First-principles data

- orthorhombic AgAlSeTe (I212121): PET-MAD-S 1.6 (machine-learned potential) Voigt–Reuss–Hill shear modulus 16.54 GPa, VRH Young's modulus 44.56 GPa, Hill-averaged Poisson ratio 0.347, longitudinal wave velocity of the polycrystalline aggregate 3.706 km s⁻¹, polycrystalline transverse sound velocity 1.794 km s⁻¹, Debye temperature derived from elastic moduli 198.7 K
- trigonal ZrPb2S3Se3 (P3m1): r²SCAN (remark: doubtful: it includes the strain energy of another functional's geometry) formation energy from the elements -0.64 eV/atom
- orthorhombic IrAl5 (Pmmm): PET-OMAD-S (machine-learned potential) (remark: without LO-TO splitting) ω_max(Γ) 408 1/cm
- cubic ordered Mg0.75Hg0.25S (P-43m), +1% biaxial strain in the (110) plane: r²SCAN E_strain 1.394 meV atom⁻¹, mean in-plane stress σ_∥ (positive = tensile) 0.953 GPa
- monoclinic ordered Sn0.375Ge0.625 (Cm), +2% biaxial strain in the (001) plane: PBEsol density of states N(E) averaged over approximately E_F ± 0.2 eV 0.085 states/eV per atom, E_strain 6.774 meV atom⁻¹, mean in-plane stress σ_∥ (positive = tensile) 1.948 GPa
- tetragonal Ti2Si (P4/nmm): HSE06 density of states N(E) averaged over approximately E_F ± 0.2 eV 0.595 states/eV per atom
- monoclinic W2VC3 (Cm): optPBE-vdW cell volume per atom 10.3 Å^3/atom
- triclinic CuAgCdSiSe2Te2 (P1): HSE06 Ag–neighbour distance averaged over the 4 closest atoms 2.713 Å
- rhombohedral OsTlCl6 (R-3m): r2SCAN+rVV10 hole effective mass (harmonic mean over directions) 1.197 m0, maximum local spin moment 1.724 μ_B
- hexagonal Gd2O3 (P-3m1), -2.4% biaxial strain in the (10-10) plane: r²SCAN maximum local spin moment 6.905 μ_B, E_strain 7.396 meV atom⁻¹, mean in-plane stress σ_∥ (positive = tensile) -3.529 GPa
- orthorhombic Mg3Au2Cu (Cmmm): r²SCAN density of states N(E) averaged over approximately E_F ± 0.2 eV 0.262 states/eV per atom
- monoclinic PbSn5Se6 (C2/m), +3.6% shear strain between [001] and [010]: r²SCAN average distance from each atom to its closest neighbor 2.970 Å, shortest bond length from Pb to its first coordination sphere 3.037 Å, longest Pb–neighbour distance in the first coordination sphere 3.100 Å
- stannite Ag2CdSnSe4: HSE06 theoretical band gap 0.77 eV
- trigonal LaYCN2O2 (P3m1), at 20 GPa: LDA theoretical band gap 3.63 eV
- trigonal CaTlO6I (P312): AK13 effective mass of electrons 0.71 m0
- rhombohedral TiTa4 (R-3m), -2.4% biaxial strain in the (0001) plane: HISS lowest zone-center optical phonon frequency (negative if imaginary) 85.48 1/cm
- rhombohedral Bi2Te3 (R-3m), at 4.5 GPa: LDA cell volume per atom 30.3 Å^3/atom; vs expt.: Bi2Te3 (R-3m) at ambient pressure: volume = 33.95 Å³/atom (diffraction)
- rhombohedral In2Al5Sb7 (R3m): HSE06 theoretical minimum direct band gap 1.217 eV, hole effective mass (harmonic mean over directions) 0.203 m0
- BaAg2AlS4 (I222): LDA theoretical band gap 0.00 eV
- tetragonal ordered Pt2Ge0.5Si0.5 (P4/mmm): r2SCAN+SOC formation energy from the elements -0.55 eV/atom
- Cs2KLa3TeSe5 (Cm): PET-MAD-S 1.6 (machine-learned potential) formation energy from the elements -2.06 eV/atom
- tetragonal SmIr2Sn2 (I4/mmm): PBEsol density of states N(E) averaged over approximately E_F ± 0.2 eV 2.099 states/eV per atom, spin polarization ratio near the Fermi energy 82.43 %, maximum local spin moment 5.681 μ_B
- monoclinic RbNaCdO2 (C2/m): HSE06 formation energy from the elements -1.12 eV/atom
- tetragonal AuIn3As2Te2 (P-4m2), +4.5% shear strain between [110] and [001]: PBEsol (remark: without LO-TO splitting) ω_max(Γ) 206 1/cm